Task: estimate the PBEsol result for cubic Hf1 Ni1 Rh1 Sn1 in F-43m.
Answer: electronic DOS in a window of about ±0.4 eV centered on the Fermi energy 0.673 states/eV per atom

Q: What does HSE06 give for the (110) surface of Ag3Cu in P4/mmm (4.0 Å film) (remark: doubtful: it includes the strain energy of another functional's geometry)?
A: The surface energy per unit area is 0.94 J/m².

Q: What does r2SCAN give for the (11-20) surface plane of hexagonal Co1 Ni2 Pd1 in P-6m2 (5.1 Å slab)?
A: The total magnetic moment per atom is 0.94 μB/atom.

Q: What does PBEsol give for the (1 0 0) surface plane of orthorhombic Al1 Pd2 Sr1 in Pmmn (8.6 Å slab)?
A: The E$_{vac}$ − E$_{F}$ is 3.58 eV.

Q: What does PBEsol give for orthorhombic F3 Na1 Ni1 in Cmcm (remark: not the ground state)?
A: The largest single-site spin moment (m$_{max}$) is 1.643 μB.
In experiments on F3 Na1 Ni1 (perovskite, Pnma), the ordered moment is 2.2 μB (for Ni, neutron diffraction).

Task: estimate the PBEsol result for the (001) surface of B20 MnSi in P213 (4.5 Å film).
Answer: surface energy per unit area 2.43 J/m²

Task: estimate the PBEsol result for monoclinic Nb2 O2 S6 Ti1 V1 in C2/m (remark: doubtful: the cell and its end members may not have kept one structure).
Answer: energy of mixing ΔE$_{mix}$ (reference states: Nb$_{2}$TiVO$_{8}$ and Nb$_{2}$TiVS$_{8}$, both in space group Cmmm) 94.85 meV/atom

Q: What does r²SCAN0 give for tetragonal Nb1 O4 Yb1 in I4$_{1}$/amd (remark: 4f levels left out)?
A: The calculated E$_{g}$ is 6.81 eV.
As measured, Nb1 O4 Yb1 (C2/c) has an optical gap of 4.9 eV (from a fit with excitons, not a Tauc plot, at room temperature, by diffuse reflectance, on a powder).